DFT results

MACE-MPA-0 (machine-learned potential) gives Hg₂Se₄TeZn₃ (space group R3m) (external pressure of 6 GPa) (remark: without LO-TO splitting) a maximum zone-center phonon frequency (no LO-TO splitting) of 238 1/cm.
r²SCAN predicts that SnNb₂O₆ (tin niobate) (space group C2/c) (remark: without LO-TO splitting) has a maximum zone-center phonon frequency (no LO-TO splitting) of 894 1/cm.
HSE gives Cd₂CoNi (space group P4/mmm) (remark: without LO-TO splitting) a maximum zone-center phonon frequency (no LO-TO splitting) of 221 1/cm.
GGA-PBEsol predicts that AgPbSeF (space group P4/nmm) (-1% biaxial strain in the (001) plane) (remark: without LO-TO splitting) has a maximum zone-center phonon frequency (no LO-TO splitting) of 250 1/cm.
HISS gives SiS₂ (silicon disulfide) (space group P3₂21) (external pressure of 3 GPa) (remark: without LO-TO splitting) a maximum zone-center phonon frequency (no LO-TO splitting) of 589 1/cm. When SiS2 (bulk chain structure of edge-sharing tetrahedra, Ibam) at ambient pressure is measured, the highest zone-centre phonon is 630 cm⁻¹ (Raman).
r²SCAN predicts that HgF₂ (mercuric fluoride) (space group Pnma) ([100] axis strained uniaxially by +2%) (remark: without LO-TO splitting) has a maximum zone-center phonon frequency (no LO-TO splitting) of 386 1/cm.
GGA-PBEsol gives As₄GaIn₆P₃ (space group R3m) (remark: without LO-TO splitting) a maximum zone-center phonon frequency (no LO-TO splitting) of 344 1/cm.
MACE-MPA-0 (machine-learned potential) predicts that Y6BiO12 (space group R-3) (-1.6% uniaxial strain along [0001]) (remark: without LO-TO splitting) has a maximum zone-center phonon frequency (no LO-TO splitting) of 613 1/cm.
rVV10 gives Hf₂SSe₅Zr (space group P3m1) (remark: without LO-TO splitting) a maximum zone-center phonon frequency (no LO-TO splitting) of 287 1/cm.
MACE-MPA-0 (machine-learned potential) predicts that CdIrSr₂ (space group Cm) (biaxial ε∥ = +2.25%, (001) plane) (remark: without LO-TO splitting) has a maximum zone-center phonon frequency (no LO-TO splitting) of 149 1/cm.
GGA-PBEsol gives PRhSe (space group P2₁3) (remark: without LO-TO splitting) a maximum zone-center phonon frequency (no LO-TO splitting) of 391 1/cm.
PET-OMAD-S (machine-learned potential) gives Li2O (space group Fm-3m) (+4.5% uniaxial strain along [001]) (remark: without LO-TO splitting) a maximum zone-center phonon frequency (no LO-TO splitting) of 538 1/cm. Measurements on unstrained Li2O (antifluorite, Fm-3m) find a highest zone-centre phonon of 520 cm⁻¹ (powder, Raman spectroscopy).
r²SCAN predicts that CdF₄Rb₂ (space group I4/mmm) (remark: without LO-TO splitting) has a maximum zone-center phonon frequency (no LO-TO splitting) of 441 1/cm.
HSE gives BaHg₃La₂ (space group P4/mmm) (remark: without LO-TO splitting) a maximum zone-center phonon frequency (no LO-TO splitting) of 93 1/cm.
PET-MAD-S 1.6 (machine-learned potential) gives TaC (space group Cmcm) (on the lattice of TaB) (remark: without LO-TO splitting) a maximum zone-center phonon frequency (no LO-TO splitting) of 520 1/cm.
r²SCAN predicts that CaO₄Ra₃ (space group Cmmm) (remark: without LO-TO splitting) has a maximum zone-center phonon frequency (no LO-TO splitting) of 427 1/cm.